DFT results

| Formula | Space group | System | measured | Theory | Compression modulus [GPa] |
|---|---|---|---|---|---|
| ordered Ta₀.₅Nb₀.₅N | Imm2 | - | - | PET-MAD-S 1.6 (machine-learned potential) | 292 |
| Sr2HfTiO6 | Amm2 | started as Amm2 | - | DFT-PBEsol | 147 |
| Rb | Im-3m | - | bulk modulus = 2.6 GPa (cubic, 298 K) | PET-OMat-S (machine-learned potential) | 4 |
| Zn4S2SeTe | P3m1 | - | - | Stillinger-Weber (force field) | 95 |
| ordered HfS₁.₇₅Se₀.₂₅ | R3m | - | - | DFT-PBE | 42 |
| Fe₃Pd | Fm3̄m | - | - | PET-OMat-S (machine-learned potential) | 166 |
| zinc selenide | P6₃/mmc | - | ZnSe (zincblende, F-43m): bulk modulus = 62 GPa (ultrasonic) | PBE+D3 | 77 |
| HgMg₅ | P2/m | - | - | PET-OMat-S (machine-learned potential) | 37 |
| As₆GaIn₇Sb₂ | Pm | - | - | PET-OMat-S (machine-learned potential) | 45 |
| CHf₄N₃ | Pm3̄m | - | - | DFT-PBEsol | 285 |
| LaLuO₈Ta₂ | C2 | - | - | MACE-MPA-0+D3(BJ) (machine-learned potential) | 154 |
| indium monosulfide | Fm3̄m | - | - | SCAN | 67 |
| tungsten digermanide | P6₂22 | - | - | DFT-r2SCAN | 188 |
| L12 ScPt3 | Pm-3m | - | - | DFT-r2SCAN | 219 |
| BrCdI | P4̄m2 | - | - | PBE+D3(BJ) | 14 |
| IrPt₂Te₆ | C2/m | - | - | PET-OMAD-S (machine-learned potential) | 65 |
| InAlPSb | Pmm2 | on the lattice of InGaPSb | - | DFT-PBE | 52 |
| ordered In₀.₅Ga₀.₅Sb | P3m1 | - | - | DFT-PBE | 40 |
| TaNbAl6 | Cmmm | - | - | MACE-MPA-0 (machine-learned potential) | 161 |
| fcc Ir | Fm-3m | - | bulk modulus = 355 GPa | DFT-PBE | 350 |
| H₂Na₂OTe | Pm | - | - | SevenNet-0 (machine-learned potential) | 13 |
| InGaAsP | Pmm2 | - | - | DFT-PBE | 59 |
| CaNi₂ | Fd3̄m | in the unit cell of CaPd₂ | - | DFT-r2SCAN | 30 |
| Mg4ZnO5 | I4/mmm | - | - | MACE-MPA-0 (machine-learned potential) | 153 |
| Ga₂N₃Y | Immm | - | - | DFT-PBEsol | 190 |
| GeSi₁₁ | P3m1 | in the unit cell of SnSi₁₁ | - | SevenNet-l3i5 (machine-learned potential) | 74 |
| W | Im-3m | - | bulk modulus = 311.5 GPa (273 K, adiabatic, from single-crystal elastic constants) | GFN1-xTB (tight binding) | 284 |
| Al₅AuW₂ | P4/mmm | - | - | EAM (force field) | 111 |
| HfN₂V | P6̄m2 | - | - | SevenNet-0 (machine-learned potential) | 254 |
| tetragonal tungsten trioxide | P4/nmm | - | WO3 (P21/c): bulk modulus = 27 GPa | PET-OMAD-S (machine-learned potential) | 173 |
| WC-type TaC | P-6m2 | - | TaC (Fm-3m): bulk modulus = 330 GPa (298 K, isothermal) | DFT-PBE | 297 |
| ordered Sn₀.₅Ge₀.₅Se₂ | P3̄m1 | - | - | DFT (LDA) | 41 |